{"formula": "Ba2Fe2OSe2H2", "sg": "I4/mmm", "xc": "r2SCAN meta-GGA", "mean atomic volume [Å³/atom]": 19.0}
{"formula": "monoclinic BaBiO3", "sg": "C2/m", "case": "+3% uniaxial strain along [001]", "xc": "PET-OMat-S (machine-learned potential)", "mean atomic volume [Å³/atom]": 17.4, "measured": "unstrained BaBiO3 (C2/m): volume = 16.51 Å³/atom (diffraction)"}